DFT results

PET-OMat-S (machine-learned potential) run on orthorhombic BAl3P3Sb (#38) (remark: without LO-TO splitting) finished: maximum zone-center phonon frequency (no LO-TO splitting) = 591 cm-1
rVV10 run on monoclinic ordered Zr0.5Ti0.5Te2 (#10) (remark: without LO-TO splitting) finished: maximum zone-center phonon frequency (no LO-TO splitting) = 230 cm-1
vdW-DF3-opt2 run on TaNbCuAl3 (R3m) (remark: without LO-TO splitting) finished: maximum zone-center phonon frequency (no LO-TO splitting) = 540 cm-1
EAM (force field) run on orthorhombic AlPd2Mg2 (#71) (remark: doubtful: it relaxed to a cell whose proportions differ from the given one's by over 8%; without LO-TO splitting) finished: maximum zone-center phonon frequency (no LO-TO splitting) = 312 cm-1
r²SCAN run on trigonal SnC (#156), +0.8% biaxial strain in the (0001) plane (remark: without LO-TO splitting) finished: maximum zone-center phonon frequency (no LO-TO splitting) = 658 cm-1
SevenNet-l3i5 (machine-learned potential) run on monoclinic BaTeF6 (#12) (remark: without LO-TO splitting) finished: maximum zone-center phonon frequency (no LO-TO splitting) = 502 cm-1
PET-OMAD-S (machine-learned potential) run on hexagonal Zn3AgLa2 (#187) (remark: doubtful: it relaxed to a cell whose proportions differ from the given one's by over 8%; without LO-TO splitting) finished: maximum zone-center phonon frequency (no LO-TO splitting) = 156 cm-1
HSE06 run on LiYSTe (P3m1) (remark: without LO-TO splitting) finished: maximum zone-center phonon frequency (no LO-TO splitting) = 373 cm-1
r²SCAN run on orthorhombic ordered Sn0.375Si0.125Ge0.5 (#25), at 3 GPa (remark: without LO-TO splitting) finished: maximum zone-center phonon frequency (no LO-TO splitting) = 371 cm-1
rev-vdW-DF2 run on 4H-SnS2, -1% biaxial strain in the (0001) plane (remark: without LO-TO splitting) finished: maximum zone-center phonon frequency (no LO-TO splitting) = 351 cm-1 [lab value: unstrained SnS2 (P-3m1): highest zone-centre phonon 339 cm⁻¹ (single crystal, room-temperature far-infrared reflectivity)]
r²SCAN run on Mg3BN3 (P4/mmm), +1.2% shear strain between [110] and [001] (remark: without LO-TO splitting) finished: maximum zone-center phonon frequency (no LO-TO splitting) = 1777 cm-1
EAM (force field) run on tetragonal CuAu5 (#123) (remark: without LO-TO splitting) finished: maximum zone-center phonon frequency (no LO-TO splitting) = 178 cm-1
HISS run on cubic AlTiIrW (#216), on the lattice of NbIrTiAl (remark: without LO-TO splitting) finished: maximum zone-center phonon frequency (no LO-TO splitting) = 314 cm-1
MACE-MPA-0 (machine-learned potential) run on trigonal ordered Pb2ZnS1.5Se1.5 (#156) (remark: without LO-TO splitting) finished: maximum zone-center phonon frequency (no LO-TO splitting) = 270 cm-1
HSE06 run on Ti4IrAg (P4/mmm) (remark: without LO-TO splitting) finished: maximum zone-center phonon frequency (no LO-TO splitting) = 369 cm-1
PET-MAD-S 1.6+D3(BJ) (machine-learned potential) run on trigonal ordered In0.5Al0.5As0.25P0.75 (#156) (remark: without LO-TO splitting) finished: maximum zone-center phonon frequency (no LO-TO splitting) = 445 cm-1
LDA run on tetragonal ZnAg2GeTe4 (#121) (remark: without LO-TO splitting) finished: maximum zone-center phonon frequency (no LO-TO splitting) = 219 cm-1
r²SCAN run on MgCd2Zn2Se5 (I-4m2), on the lattice of MgHg2Zn2Se5 (remark: without LO-TO splitting) finished: maximum zone-center phonon frequency (no LO-TO splitting) = 318 cm-1
optB88-vdW run on tetragonal BiLuO2I2 (#99) (remark: without LO-TO splitting) finished: maximum zone-center phonon frequency (no LO-TO splitting) = 466 cm-1
GGA-PBEsol run on triclinic ordered Cu2ZnSiSe2.5S1.5 (#1) (remark: without LO-TO splitting) finished: maximum zone-center phonon frequency (no LO-TO splitting) = 474 cm-1
Stillinger-Weber (force field) run on trigonal Hg3SSe2 (#156), at 2 GPa (remark: without LO-TO splitting) finished: maximum zone-center phonon frequency (no LO-TO splitting) = 349 cm-1
HSE06 run on orthorhombic NbW3 (#25) (remark: without LO-TO splitting) finished: maximum zone-center phonon frequency (no LO-TO splitting) = 279 cm-1
HSE06 run on cubic CoFe2Si (#216), on the lattice of Fe2CoGe (remark: doubtful: the run may have ended in a false, metastable or unconverged electronic or spin state; without LO-TO splitting) finished: maximum zone-center phonon frequency (no LO-TO splitting) = 276 cm-1
PET-OMat-S (machine-learned potential) run on trigonal CaCsSbCl6 (#149) (remark: without LO-TO splitting) finished: maximum zone-center phonon frequency (no LO-TO splitting) = 246 cm-1